DFT results

With r²SCAN, we obtain for InGa3AlP5 [No. 160] (+2.25% biaxial strain in the (0001) plane, other dimensions held) a mean distance to the nearest neighbour of 2.397 Å, a shortest distance from P to its first shell of neighbours of 2.370 Å and a longest distance from P to its first shell of neighbours of 2.569 Å. With GGA-PBEsol, we obtain for LiAlCl4 [No. 112] a computed smallest direct gap of 5.722 eV. Calculations on In4GaP5 [R3m] with WC yield a mean electron mass of 0.07 electron masses. With PET-OMat-S (machine-learned potential), we obtain for Nb2CN [No. 166] (-1.5% biaxial strain in the (10-10) plane) an energy relative to the unstrained cell of 8.542 meV/atom and a mean in-plane stress, positive in tension of -8.137 GPa. Calculations on HgZnS2 [No. 156] (at 2 GPa) with PBE0@PBE yield a computed band gap of 1.96 eV. With SevenNet-l3i5 (machine-learned potential), we obtain for MgCdZnO3 [No. 8] (remark: without LO-TO splitting) a top optical phonon of 524 cm⁻¹. Measurements on unstrained Na2IrO3 (C2/m) find an ordered moment of 0.22 μB (single crystal, for Ir, single-crystal neutron diffraction). With GGA-PBE, we obtain for honeycomb Na2IrO3 (-1.5% biaxial strain in the (001) plane) a density of states within about 0.4 eV of the Fermi level of 0.476 states/eV per atom, a spin polarisation near the Fermi level of -44.48 %, a largest spin moment on one atom of 0.614 μB, an energy relative to the unstrained cell of 4.001 meV/atom and a mean in-plane stress, positive in tension of -3.192 GPa. With GGA-PBE, we obtain for Pb2HfRuO6 [No. 12] a density of 9.785 g/cm³, a mean distance to the nearest neighbour of 2.139 Å, a lattice constant a of 9.919 Å, a lattice constant b of 5.742 Å, a lattice constant c of 5.776 Å and a β of the conventional cell of 125.4 °.